Simulation summary

TaPb₂ScO₆ in P2₁/c, monoclinic by PBEsol → cell volume per atom 13.2 Å^3/atom
YTaN2O in P3221 by r2SCAN → calculated bandgap energy 2.16 eV; vs expt.: YTaN2O (alloy, Pnma): band gap = 2.1 eV (diffuse reflectance)
CoV₃Hf₂ in R3̄m, rhombohedral by SCAN+rVV10 (remark: doubtful: it includes the strain energy of another functional's geometry) → heat of formation -0.18 eV/atom
CoPtSi4 in P4/mmm by LDA → heat of formation -0.56 eV/atom
Be₅Cd₃S₄Se₄ in P3m1, trigonal by sX-LDA → calculated smallest valence-to-conduction band gap at the same k-point 1.363 eV
Ni2Gd in Fd-3m by PBEsol → electronic density of states near the Fermi level (within about 0.2 eV) 0.484 states/eV per atom, electron spin polarization in an energy window around EF -1.20 %, maximum local spin moment 6.797 μB
Ga₄V₈BC₃ in R3m, rhombohedral, -0.8% (0001) biaxial strain by r2SCAN → cell volume per atom 11.8 Å^3/atom
C₅H₈N₄O₄ in Cc, monoclinic, pressurized to 2 GPa by r2SCAN+D3(BJ) → b-axis length 4.779 angstrom, c 9.793 angstrom, density 1.787 g cm⁻³, mean nearest-neighbour (NN) spacing 1.115 angstrom, smallest first-neighbour distance of nitrogen 1.009 angstrom, maximum first-shell bond length around nitrogen 1.050 angstrom; vs expt.: C5H8N4O4 (Cc): a = 16.047, b = 5.028, c = 10.388 Å (single crystal, 100 K, single-crystal X-ray diffraction, on the paper's own axes)
CoNiAl2 in Fm-3m by PBEsol (remark: doubtful) → ⟨vF⟩ 3.779 10⁵ m/s
Sn₄Pd₈CaSr in I422, tetragonal, in the SrCaNi₈Sn₄ lattice by PBEsol+SOC → calculated bandgap energy 0.00 eV
TaCaO₂ in C2/m, monoclinic by vdW-DF-C09 → electronic density of states near the Fermi level (within about 0.2 eV) 0.256 states/eV per atom, ⟨vF⟩ 6.542 10⁵ m/s
InAlPAs in P3m1 by r2SCAN → direction-averaged hole mass mh (harmonic mean) 0.237 m₀, arithmetic mean of the Voigt and Reuss shear moduli 37.46 GPa, aggregate Young's modulus Y (VRH) 95.61 GPa, elastic constant C11 123.7 GPa, elastic constant C12 48.69 GPa
FeCsF₆ in R3̄m, rhombohedral by SevenNet-0 (machine-learned potential) → lowest ω_opt(Γ) (< 0 if imaginary) -29.51 cm^-1
TaCaN₂ in I4₁/amd, tetragonal by PET-OMAD-S (machine-learned potential) → arithmetic mean of the Voigt and Reuss shear moduli 121.9 GPa, aggregate Young's modulus Y (VRH) 306.2 GPa, elastic constant C11 447.9 GPa, elastic constant C12 92.58 GPa, elastic constant C13 84.62 GPa, elastic constant C33 462.8 GPa
Pt₂CoTi₃Si₃ in P3m1, trigonal, +2% (0001) biaxial strain by revTPSS → calculated bandgap energy 0.00 eV
ZnPbSSe in P6₃mc, hexagonal by PBEsol (remark: doubtful) → average ε∞ 8.236, long-wavelength index of refraction (isotropic average) 2.870
Cu₃Sr₂O₅ in Immm, orthorhombic by BEEF-vdW (remark: doubtful: it includes the strain energy of another functional's geometry) → heat of formation -1.48 eV/atom
WNi4 in I4/m by PBEsol+DMFT → largest persistent d-electron local moment in the paramagnet 0.094 μB, largest instantaneous d-shell magnetic moment 1.042 μB, quasiparticle mass enhancement factor m*/mb 1.369
Rb3NiO2 in P42/mnm, +0.75% uniaxial strain along [110] by HSE06 → maximum local spin moment 0.945 μB
Cd₂OTe in I4̄2d, tetragonal, under biaxial strain of +1.5% in the (100) plane, other dimensions fixed by PBEsol → electronic density of states near the Fermi level (within about 0.2 eV) 0.142 states/eV per atom, strain-induced change in total energy 4.237 meV atom⁻¹, mean in-plane normal stress in the tension-positive convention 1.950 GPa
AlPd₆Sb in Cmmm, orthorhombic by PET-OMAD-S (machine-learned potential) → K0 170 GPa
PdFeCo₂ in P4/nmm, tetragonal by r2SCAN → electronic density of states near the Fermi level (within about 0.2 eV) 0.660 states/eV per atom, electron spin polarization in an energy window around EF -62.81 %, maximum local spin moment 3.002 μB, local orbital moment on the most magnetic species 0.050 μB
HfS₂ in R3̄m, rhombohedral by RPA@PBEsol (remark: doubtful: it includes the strain energy of another functional's geometry) → heat of formation -1.78 eV/atom
Zn8SeTe7 in Pmm2 by MACE-MPA-0 (machine-learned potential) → arithmetic mean of the Voigt and Reuss shear moduli 20.74 GPa, aggregate Young's modulus Y (VRH) 54.16 GPa, Poisson's ratio νH in the Hill approximation 0.305, longitudinal wave speed cL in a polycrystal 3.724 km/s, polycrystalline shear wave velocity 1.971 km/s, Debye temperature from elastic constants 213.3 K
Zr₂S in P6₃/mmc, hexagonal, pressurized to 5 GPa by OFR2 → cell volume per atom 19.3 Å^3/atom
SnAuSb in P2₁3, cubic by r2SCAN → lattice constant a 6.687 angstrom, density 9.717 g cm⁻³, mean nearest-neighbour (NN) spacing 2.773 angstrom, smallest first-neighbour distance of antimony 2.771 angstrom, maximum first-shell bond length around antimony 2.877 angstrom
Cu₂Co₃Ho in P6/mmm, hexagonal by PBEsol+SOC → electronic density of states near the Fermi level (within about 0.2 eV) 1.641 states/eV per atom, maximum local spin moment 3.428 μB, magnitude of the largest atomic orbital magnetic moment 3.892 μB
YLaLi₂S₄ in I4̄m2, tetragonal by MACE-MPA-0 (machine-learned potential) → heat of formation -1.82 eV/atom
Nb₅Ba₂O₉ in P4/mmm, tetragonal, +3% (001) biaxial strain by PBEsol → electronic density of states near the Fermi level (within about 0.4 eV) 0.222 states/eV per atom, strain-induced change in total energy 29.76 meV atom⁻¹, mean in-plane normal stress in the tension-positive convention 11.38 GPa
Ge₂Mg₂S₃Te in Cm, monoclinic by r2SCAN (remark: doubtful: it includes the strain energy of another functional's geometry) → heat of formation -0.74 eV/atom
MnMg₂Se₃ in Imm2, orthorhombic, parallel spin configuration by PBEsol → cell volume per atom 25.5 Å^3/atom
Au₂Cs₃I in C2/c, monoclinic by PBEsol → electron effective mass 0.85 m₀